formula & space group & measured & theory & remark & mean atomic volume [Å³/atom] \\
\hline
Al2Rh3Mo & P4/mmm & - & optPBE-vdW & - & 14 \\
Bi2Sn4P & R-3m & - & PBEsol & - & 28 \\
GaY3 & Cmmm & - & HSE06 & - & 29 \\
Mg5CdO6 & Cm & - & r2SCAN & - & 12 \\
CdZn2Se3 & P31m & - & PET-OMAD-S (machine-learned potential) & - & 24 \\
D03 Mn3Si & - & volume = 11.71 Å³/atom (diffraction) & r2SCAN & doubtful & 11 \\
Fe3Co3Pt2Ni2 & P4mm & - & SevenNet-l3i5 (machine-learned potential) & - & 12 \\
CoIn2 & Fddd & volume = 18.46 Å³/atom (diffraction) & MACE-MPA-0 (machine-learned potential) & - & 18 \\
CoPTe & Pca21 & - & PBEsol & - & 16 \\
Zn3Pt3ScZr2 & Amm2 & - & r²SCAN+D3(BJ)-ATM & - & 17 \\
RhCu4Ag4 & I4/mmm & - & PBEsol & - & 14 \\
ScIrGa2 & Cmcm & - & PET-MAD-S 1.6 (machine-learned potential) & - & 17 \\
In6P5As & C2 & - & r²SCAN+D3(BJ)-ATM & - & 26 \\
GaAgCs2Cl6 & Fm-3m & - & r2SCAN & - & 27 \\
SnZrHfS2Se4 & Cm & - & MACE-MPA-0+D3(BJ) (machine-learned potential) & - & 24 \\
IrB & Pnma & - & PBEsol & - & 11 \\
Ni3CoB4 & Pm & - & optPBE-vdW & - & 8 \\
CaMgC3 & Pmn21 & - & PBEsol & - & 14 \\
Sn6PtSr2 & P-3m1 & - & r2SCAN & - & 27 \\
TaSi3Ge4 & P-43m & - & PBEsol & - & 23 \\
AlGaHf4N2 & Amm2 & - & PBEsol & - & 15 \\
Al2O3 & Cmc21 & Al2O3 (R-3c): volume = 8.50 Å³/atom (diffraction) & rigid-ion Morse (force field) & - & 12 \\
AlNiCoRu & I-4m2 & - & PBEsol & - & 12 \\
CoPdNi4 & Cmmm & - & EAM (force field) & - & 12 \\